crystal; space group; theory; volume [Å³ per atom]; experimental value
thallium vanadium sulfide Tl3VS4; #217; r2SCAN; 27.3; volume 26.41 Å³/atom (diffraction)
potassium sodium tin selenide K3NaSn3Se8; #125; LDA; 28.0; -
intermetallic GdIr2; #227; RPBE; 18.7; volume 17.93 Å³/atom (diffraction)
rock-salt EuS; -; PBEsol; 23.4; volume 26.58 Å³/atom (diffraction)
erbium cadmium sulfide Er2CdS4; #227; PBE0; 24.8; volume 24.42 Å³/atom (diffraction)
PbFeO(BO3); #62; rev-vdW-DF2; 12.3; volume 12.43 Å³/atom (diffraction)
intermetallic LuCo3; #166; AM05; 13.4; -
hcp Er; -; rVV10; 30.8; volume 30.50 Å³/atom (43 K, diffraction)